DFT results

ordered Hf₀.₅Zr₀.₅N (P6̄m2, hexagonal), O_N, under -1.2% of biaxial strain in the (0001) plane, 25% O by r2SCAN -> density of electronic states g(E) within roughly 0.4 eV on either side of the Fermi level 0.298 states/eV per atom
Sc₂InN₃ (I4/mmm, tetragonal), O_N (next to 4 In and 2 Sc), 1 in 15 by PBEsol (remark: doubtful: it includes the strain energy of another functional's geometry) -> substitution energy E_sub -2.48 eV
NaLaTe₂ (R3̄m, rhombohedral), (101̄0) facet, 7.9 Å film by PBEsol -> electron affinity χ 3.70 eV
β-indium monoselenide, 2D slab, 3 layers by r2SCAN+D3(BJ) -> electron affinity χ 4.49 eV; vs experimental value: InSe (layered, R3m): electron affinity 4.45 eV (few layers)